| Formula | Symmetry | Case | Method | Remark | Work function [eV] | observed |
|---|---|---|---|---|---|---|
| LiPd | - | (11-20) film, about 10 Å thick, with Zn for the outermost Li | GGA-PBE | - | 4.36 | - |
| tetrataenite (NiFe) | - | (110)-oriented surface, 7.0 Å film | GGA-PBEsol | - | 4.71 | - |
| Au-Bi compound Au₃Bi | Pmmn, orthorhombic | (100)-oriented surface, 9.3 Å film | RPBE | - | 4.51 | - |
| L1₁-ordered PtCu | - | (112̄0)-oriented surface, 9.6 Å film | DFT-LDA | - | 5.13 | - |
| Ag-Cu-Sn compound AgCu₂Sn | Ama2, orthorhombic | (100)-oriented surface, 6.7 Å film | GGA-PBE | - | 4.46 | - |
| niobium selenide (NbSe₂) | P6₃/mmc, hexagonal | isolated sheet, 3 layers | r²SCAN | - | 5.74 | NbSe2 (P63/mmc): work function 5.9 eV |
| molybdenum cobalt silicide (MoCoSi) | F4̄3m, cubic | (110)-oriented surface, 5.8 Å film | GGA-PBEsol | - | 4.81 | - |
| gold germanide (AuGe₂) | - | thin (311)-oriented layer, about 8 Å thick, with Sn for the outermost Ge | GGA-PBE | - | 4.19 | - |
| ε-Ti₂N | - | (100)-oriented surface, 12.4 Å film | GGA-PBE | - | 3.29 | - |
| Ni-Al compound NiAl | - | thin (110)-oriented layer, about 8 Å thick, with Ge for the outermost Al | GGA-PBEsol | - | 4.84 | - |
| Si₂C₃ | - | thin (001)-oriented layer, about 8 Å thick | revPBE | - | 5.21 | - |
| Ag3Cd | P63/mmc | (0001) surface, 9.6 Å film | RPBE | - | 4.34 | - |
| Ti3Ta3Ru4Cu2 | P-3m1 | (10-10) surface, 11.4 Å film | r²SCAN | - | 3.93 | - |
| NiAl3 | R-3m | (11-20) surface, 8.6 Å film | GGA-PBE | - | 4.17 | - |
| tungsten zirconium silicide (WZrSi₂) | - | thin (010)-oriented layer, about 10 Å thick (on the ordered crystal's own axes) | r²SCAN | - | 3.46 | - |
| aluminum scandium oxide (AlScO₃) | P3m1, trigonal | isolated sheet, 2 layers | vdW-DF | doubtful | 8.82 | - |
| Rh-Co compound RhCo | Amm2, orthorhombic | (010)-oriented surface, 7.4 Å film | GGA-PBEsol | - | 4.98 | - |
| L10 NiCu | P4/mmm, tetragonal | (110)-oriented surface, 14.0 Å film | WC | - | 4.87 | - |
| W₂GeSi₃ | Amm2, orthorhombic | (010)-oriented surface, 6.9 Å film | GGA-PBE | - | 4.34 | - |
| TiSSe | P3m1, trigonal | isolated sheet, 1 layer | PBE+D3(BJ) | doubtful | 5.45 | - |
| Li-Pd-Sn compound LiPd₂Sn | - | thin (110)-oriented layer, about 9 Å thick, with Ga for the outermost Sn | GGA-PBE | - | 4.16 | - |
| rock-salt LaSe | Fm3̄m, cubic | (110)-oriented surface, 8.5 Å film | GGA-PBE | - | 2.15 | - |
| ReSTe | F4̄3m, cubic | (001)-oriented surface, 15.0 Å film | GGA-PBE | - | 4.69 | - |
| Nb-W-Mo compound NbWMo | Fmm2, orthorhombic | (010)-oriented surface, 4.5 Å film | GGA-PBEsol | - | 4.57 | - |
| lutetium nitride (LuN) | Fm3̄m, cubic | (001)-oriented surface, 14.3 Å film | GGA-PBE | - | 3.11 | - |
| V₂F₃Br₃ | - | isolated sheet | rVV10 | doubtful | 5.84 | - |
| In | P6₃/mmc, hexagonal | (0001)-oriented surface, 19.4 Å film | GGA-PBE | - | 3.83 | In (I4/mmm): work function 4.12 eV |
| eta-AuSn4 | Ccce | (110) surface, 11.6 Å film | GGA-PBE | - | 4.11 | - |
| Pt2GeSi | Pmma | (100) surface, 9.8 Å film | optB88-vdW | doubtful | 5.04 | - |
| strontium copper antimonide (SrCu₂Sb₂) | P4/nmm, tetragonal | (100)-oriented surface, 4.5 Å film | r²SCAN | - | 3.92 | - |
| Mn-Fe-Ni compound MnFe₂Ni₉ | P3̄m1, trigonal | (0001)-oriented surface, 18.2 Å film | GGA-PBEsol | - | 5.20 | - |
| platinum cobalt silicide (PtCo₂Si₆) | Immm, orthorhombic | (001)-oriented surface, 5.7 Å film | GGA-PBEsol | - | 4.92 | - |